DFT results

ZrSn$_2$S$_2$Se$_4$ [P3m1, trigonal] was studied in optB86b-vdW, where its cell volume per atom equals 24.9 Å^3/atom. triclinic BeCdGeS₃O [P1] was studied in HSE06, where its formation energy equals -0.96 eV atom⁻¹. Within LDA, Ag$_3$Co [I4/mmm, tetragonal] (remark: not the ground state) is found to have a N(E) within ~0.2 eV of E$_F$ of 1.576 states/eV per atom, a mean Fermi velocity ⟨v$_F$⟩ of 1.743 10⁵ m/s, a spin polarization near the Fermi level of -81.93 % and a maximum site-projected spin moment of 1.617 Bohr magnetons. ordered CaMgSn$_{0.25}$Ge$_{0.75}$ [I4mm, tetragonal] was studied in HSE06, where its formation energy equals -0.58 eV atom⁻¹. Within rVV10, ordered Mo$_{0.5}$W$_{0.5}$Te$_2$ [P$\bar{6}$m2, hexagonal] (1 + 1 superlattice) is found to have a cell volume per atom of 26.6 Å^3/atom. TiNbO$_4$ [I$\bar{4}$m2, tetragonal] (-1% uniaxial strain along [001]) was studied in r2SCAN, where its magnetic moment equals 0.11 μ_B/atom. LaNi [C2/m, monoclinic] was studied in PBEsol, where its calculated band gap equals 0.00 eV. Experiment gives LaNi (Cmcm) a band gap of 0 eV (a metal, no gap). LuScAs$_2$O$_8$ [I$\bar{4}$m2, tetragonal] (+4.5% shear strain between [001] and [100]) was studied in PET-MAD-S 1.6 (machine-learned potential), where its E$_{strain}$ equals 5.956 meV/atom and its σ$_{shear}$ equals 3.503 GPa. MoCl6 [P-31m] (at 1.5 GPa) was studied in HSE06+D3, where its calculated band gap equals 1.82 eV. Within PBEsol, InGaBSb$_3$ [Cm, monoclinic] is found to have a cell volume per atom of 26.2 Å^3/atom. BaTiS3 [R-3c] (on the lattice of BaHfS3) was studied in r2SCAN, where its calculated band gap equals 0.33 eV. Experiment gives unstrained BaTiS3 (quasi-1D hexagonal, P63cm) a band gap of 0.28 eV (optical absorption). GaAlSSe$_2$ [Cc, monoclinic] was studied in PBE0-1/3, where its lowest optical phonon frequency at Γ (imaginary shown as negative) equals 68.52 cm^-1.